| Crystal | Space group | Case | Functional | Result | experiment |
|---|---|---|---|---|---|
| H6IrLa | R-3m, rhombohedral | - | vdW-DF3-opt1 | calculated smallest direct gap 2.854 eV | - |
| MgGa2Se4 | R-3m | - | HSE06+D3 | calculated smallest direct gap 1.317 eV | band gap 2.2 eV (290 K, optical absorption) |
| Pb5SSe4 | R3m | on the lattice of Hg5SSe4 | GW (G0W0@r²SCAN) | calculated smallest direct gap 0.629 eV | - |
| AgCuMgSnTe4 | I-4, tetragonal | ε = +2% along [001], all other strain components zero | HSE06 | calculated smallest direct gap 0.841 eV; energy relative to the unstrained cell 2.093 meV/atom; uniaxial stress, positive in tension 1.072 GPa | - |
| BaHOBr | P63mc | - | DD-PBE0 | calculated smallest direct gap 7.341 eV | - |
| Br4K2RbTl | P2/m, monoclinic | +1.2% (001) biaxial strain | RS-DDH+SOC | calculated smallest direct gap 5.767 eV | - |
| InSnTe | R-3m | - | r²SCAN0+SOC | calculated smallest direct gap 0.860 eV | - |
| S3Se3Sn2Zr | P3m1, trigonal | 1 GPa | OFR2 | calculated smallest direct gap 1.240 eV | - |
| orthorhombic yttrium indium oxide | - | biaxially strained by +1.6% in the (010) plane, cell otherwise fixed | DD-r²SCANH | calculated smallest direct gap 5.051 eV | - |
| Ga2AlPSb2 | P3m1 | - | mTASK | calculated smallest direct gap 1.567 eV | - |
| zinc blende ZnSe | F-43m, cubic | 2 GPa | HSE06 | calculated smallest direct gap 2.504 eV | ZnSe (sphalerite, F-43m) at ambient pressure: band gap 2.58 eV (at Γ) |
| cubic potassium tantalum oxide | - | - | QSGW | calculated smallest direct gap 5.317 eV | smallest direct gap 4.35 eV (single crystal, spectroscopic ellipsometry) |
| Br3CdCl3RbSb | P1, triclinic | ε_[100] = -0.8%, uniaxial | r²SCAN0+SOC | calculated smallest direct gap 4.554 eV | - |
| Rb2CdBr4 | I4/mmm | on the lattice of Rb2CrBr4 | PBEsol | calculated smallest direct gap 2.866 eV | - |
| strontium carbonate | R3m, rhombohedral | ε_[1-100] = +2%, uniaxial | PBEsol+D3(BJ) | calculated smallest direct gap 4.728 eV | - |
| BGaNP | P3m1, trigonal | -3.6% (0001) biaxial strain | PBE0@PBE | calculated smallest direct gap 2.023 eV | - |
| SrThCl6 | R-3 | +2.25% shear strain between [11-20] and [0001] | PBEsol | calculated smallest direct gap 4.811 eV | - |
| LaO6PtSb | P312, trigonal | +0.8% (0001) biaxial strain | HSE06 | calculated smallest direct gap 4.196 eV | - |
| GeS2Sr | R-3m, rhombohedral | - | GW (G0W0@PBE) | calculated smallest direct gap 2.308 eV | - |
| Ga2AlP3 | C2221 | - | GW (G0W0@r²SCAN) | calculated smallest direct gap 2.322 eV | - |
| BrINbS2 | P-1, triclinic | at the lattice parameters of NbSe2IBr | r²SCAN+D3(BJ) | calculated smallest direct gap 1.606 eV | - |
| BeCd2Se3 | P3m1 | - | GW (G0W0@r²SCAN) | calculated smallest direct gap 1.969 eV | - |
| ScNbO4 | C2/m | - | HISS | calculated smallest direct gap 6.262 eV; hole mass (harmonic mean over directions) 5.266 m_e | ScNbO4 (P2/c): optical gap 4.8 eV (from a fit with excitons, not a Tauc plot, at room temperature, by diffuse reflectance, on a powder) |
| sodium metaaluminate | P63/mmc, hexagonal | at the lattice parameters of AgAlO2 | SCAN | calculated smallest direct gap 2.206 eV | - |